First-principles data

Crystal	Space group	Functional	Result	expt.
aurous iodide (AuI)	No. 138	HSE06+D3	lattice parameter a 4.317 Å; c-axis lattice parameter 13.305 Å	a = 4.36 Å (AuI type, tetragonal)
ruthenia (RuO2)	No. 136	DFT (PBEsol)	lattice parameter a 4.465 Å; c-axis lattice parameter 3.093 Å	a = 4.491, c = 3.106 Å (tetragonal)
hausmannite (manganomanganic oxide)	-	PBE0	compression modulus 141 GPa	bulk modulus = 137.4 GPa
KZn4(BO3)3	No. 13	LAK	calculated bandgap energy 3.3 eV	-
claudetite (As2O3)	P21/c	BEEF-vdW	lattice parameter a 4.719 Å; unit-cell parameter b 14.026 Å; c-axis lattice parameter 7.221 Å; crystallographic angle β 127.80 °	a = 4.546, b = 13.001 Å (X-ray diffraction, on the paper's own axes)
Cs2SnI6	Fm-3m	MS2	lattice parameter a 11.862 Å	a = 11.534 Å (10 K, time-of-flight neutron powder diffraction)
M'-yttrium orthotantalate	-	r2SCAN meta-GGA	calculated lowest direct bandgap 4.98 eV	YTaO4 (C2/c): band gap = 5.0 eV (transmittance)
NaCl-type lanthanum monosulphide	-	BEEF-vdW	compression modulus 77 GPa	bulk modulus = 83 GPa (fcc)
EuZn2P2	P-3m1	rVV10	magnetic moment 1.4 μB/atom	saturation moment per atom = 1.4 μB (trigonal anti-La2O3 (CaAl2Si2) type, single crystal, in a saturating field, magnetisation versus field)
La2ZrS5	Pnma	BEEF-vdW	calculated bandgap energy 1.2 eV	-
NaCl-type caesium hydride	-	AM05	isotropic shear modulus 6.89 GPa; Young's modulus of a randomly oriented polycrystal 16.3 GPa; Poisson's ratio (polycrystalline average) 0.183; stiffness matrix element C11 20.4 GPa; stiffness matrix element C12 2.7 GPa; stiffness matrix element C13 2.7 GPa	-
B1 magnesium monosulfide	-	vdW-DF3-opt2	lattice parameter a 5.198 Å	a = 5.2 Å (cubic, 298 K)
PbCl2-type tin dichloride	-	vdW-DF2	lattice parameter a 8.103 Å; unit-cell parameter b 4.526 Å; c-axis lattice parameter 9.586 Å	a = 7.793, b = 4.43, c = 9.207 Å (diffraction, on the paper's own axes)
CaAl4O7	C2/c	vdW-DF3-opt2	calculated lowest direct bandgap 4.03 eV	-
dilithium oxide (Li2O)	No. 225	DFT (PBE)	formation enthalpy -1.8 eV per atom	formation enthalpy = -596 kJ/mol (298 K)
C14 TaMn2	-	revTPSS	volume 13 Å3/atom	volume = 13.26 Å³/atom (diffraction)
chalcopyrite silver selenogallate	-	r2SCAN meta-GGA	lattice parameter a 6.009 Å; c-axis lattice parameter 11.006 Å	a = 5.973, c = 10.85 Å (chalcopyrite)
Li2WO3(TeO3)	No. 14	optB88-vdW	formation enthalpy -2.1 eV per atom	-
La3Te4	I-43d	PBE0	lattice parameter a 9.653 Å	a = 9.634 Å (Th3P4 type)
Na2In2SiS6	No. 9	rVV10	calculated bandgap energy 2.0 eV	band gap = 3.27 eV (monoclinic)
Rh2TiSn	I4/mmm	B3LYP	volume 16 Å3/atom	-
B2 RhGa	Pm-3m	r2SCAN meta-GGA	lattice parameter a 3.004 Å	a = 3.006 Å (B2)
Cs2CdSn3Se8	No. 19	HSEsol	formation enthalpy -0.8 eV per atom	-
bixbyite scandium sesquioxide	-	r2SCAN+D3	isotropic shear modulus 87.5 GPa; Young's modulus of a randomly oriented polycrystal 227 GPa; Poisson's ratio (polycrystalline average) 0.296; stiffness matrix element C11 291 GPa; stiffness matrix element C12 133 GPa; stiffness matrix element C13 133 GPa	shear modulus = 90.5 GPa (on a polycrystal), Young's modulus = 200 GPa (cubic), Poisson's ratio = 0.288 (polycrystal, 99.8% dense, ultrasonic pulse-echo)